HfZr2TiN4 (C2/m) | rev-vdW-DF2 (remark: doubtful: it includes the strain energy of another functional's geometry) | enthalpy of formation: -1.9 eV per atom
Sr2HfSnO6 (P4/mmm) | SevenNet-l3i5 (machine-learned potential) | enthalpy of formation: -2.8 eV per atom
BaPbTi2O6 (P4/mmm) | r2SCAN meta-GGA (remark: doubtful: it includes the strain energy of another functional's geometry) | enthalpy of formation: -3.0 eV per atom
SnSiO4 (Imm2) | SevenNet-0+D3(BJ) (machine-learned potential) | enthalpy of formation: -2.1 eV per atom
LiAsO2 (P3m1) | r2SCAN+D3(BJ) | enthalpy of formation: -1.4 eV per atom
Cs2Ag2TiS4 (P42/mcm) | r2SCAN meta-GGA (remark: doubtful: it includes the strain energy of another functional's geometry) | enthalpy of formation: -1.2 eV per atom
ScGaN2 (P3m1) | PET-OMat-S (machine-learned potential) | enthalpy of formation: -1.0 eV per atom
Mn4Hf4Ge7 (I4/mmm) | DFT (PBE) | enthalpy of formation: -0.5 eV per atom
RbSe4I (F-43m) | RPBE | enthalpy of formation: 0.1 eV per atom
cubic zirconium nitride | r2SCAN+rVV10 | enthalpy of formation: -2.1 eV per atom [lab value: formation enthalpy -365.3 kJ/mol (298 K, NIST-JANAF thermochemical tables)]
CuCrO4 (copper(II) chromate), 2D sheet | WC | enthalpy of formation: -1.1 eV per atom
Ta2Nb3C5 (P-6m2) | DFT (PBEsol) | enthalpy of formation: -0.2 eV per atom
NiFe (R-3m) | DFT (PBE) | enthalpy of formation: 0.0 eV per atom
defect chalcopyrite HgAl2Te4 | PET-OMAD-S (machine-learned potential) | enthalpy of formation: -0.3 eV per atom
Pt8Al2Te (P4/mmm) | DFT (PBEsol) | enthalpy of formation: -0.5 eV per atom
Pd4Al3Ge (R3) | SCAN (remark: doubtful: it includes the strain energy of another functional's geometry) | enthalpy of formation: -0.9 eV per atom